First-principles data

[PET-OMAD-S (machine-learned potential)] CsRb2Cl3 (P-3m1): polycrystalline transverse sound velocity = 1.680 km/s, θ_D from the mean sound velocity = 177.4 K
[DFT (PBEsol)] CuAu-ordered GaInP₂, +2% (001) biaxial strain, out-of-plane dimension fixed: hole eff. mass (directional harmonic avg.) = 0.132 m₀, E_strain = 8.827 meV per atom, mean biaxial stress (tension positive) = 3.023 GPa
[DFT (PBEsol)] Cu₂GaInO₄ (R3̄m) (remark: doubtful): static ε_r = 10
[DFT (PBEsol)] Au (Fm-3m), +1.5% biaxial strain in the (110) plane: resistivity ρ at 300 K = 3 micro-ohm cm; vs lab value: unstrained Au (fcc, Fm-3m): resistivity 2.35 μΩ cm (293 K)
[DFT (PBEsol)] fcc Cu, -2.25% (001) biaxial strain: volume per atom = 11 Å³ per atom; vs lab value: unstrained Cu (Fm-3m): volume 11.81 Å³/atom (diffraction)
[rVV10] S₂TlY (R3̄m): CBM effective mass = 1.06 m₀
[DFT (PBEsol)] rocksalt HNa: bulk elastic modulus = 24 GPa; vs lab value: bulk modulus 19.4 GPa (powder, high-pressure X-ray diffraction)
[PET-OMat-S (machine-learned potential)] ZrRuPtSi2 (I-4m2): formation energy = -0.9 eV/atom